DFT results

Q: What does PET-OMat-S (machine-learned potential) give for O4 Ta1 V1 (Pnc2, #30) (remark: without LO-TO splitting)?
A: The top optical phonon is 841 cm-1.

Q: What does rSCAN give for C1 Hf3 N2 (C2/m, #12) (remark: doubtful: it includes the strain energy of another functional's geometry)?
A: The energy relative to the C2/m order with 50% unlike pairs is 9.093 meV/atom.

Q: What does vdW-DF-cx give for Mo1 Re1 S4 (P-6m2, #187)?
A: The density of states within about 0.2 eV of the Fermi level is 0.613 states/eV per atom.

Task: estimate the HSE06@PBE result for silica (P6_222, #180).
Answer: calculated band gap 7.4 eV
Measurements on SiO2 (α-quartz, P3121) find a band gap of 8.9 eV.

Q: What does PBEsol give for Ba3 O9 Sn2 Zr1 (P4/mmm, #123) (+2.4% biaxial strain parallel to (001), zero out-of-plane strain)?
A: The mean electron mass is 0.19 m_e.

Task: estimate the LDA result for WS2 (P42/mnm).
Answer: volume 18 Å³/atom
Measurements on WS2 (R3m) find a volume of 17.74 Å³/atom (diffraction).

Task: estimate the PBEsol result for Se4 Sn1 W1 (Pmn2_1, #31) (under 2 GPa).
Answer: density of states within about 0.4 eV of the Fermi level 0.417 states/eV per atom

Task: estimate the PET-OMat-S (machine-learned potential) result for Pb1 Si5 (P-1, #2).
Answer: shear modulus (Hill average) 39.88 GPa, Young's modulus (Hill average) 100.1 GPa, Poisson's ratio (Hill average) 0.255, longitudinal speed of sound in a polycrystal 5.410 km/s, transverse speed of sound in a polycrystal 3.102 km/s and elastic Debye temperature 359.6 K

Task: estimate the PBE result for S2 Se2 V1 Zr1 (P3m1, #156).
Answer: calculated band gap 0.0 eV

Task: estimate the PBE result for Sm3Fe6Ge2 (Im-3m).
Answer: lattice constant a 9.016 Å

Task: estimate the LAK result for Cd1 Ge1 Ni4 (P-6m2, #187).
Answer: density of states within about 0.2 eV of the Fermi level 0.641 states/eV per atom

Task: estimate the PBE+D3(BJ)-ATM+SOC result for HfZrVN3 (P3m1) (on the lattice of HfZrNbN3).
Answer: density of states within about 0.4 eV of the Fermi level 0.523 states/eV per atom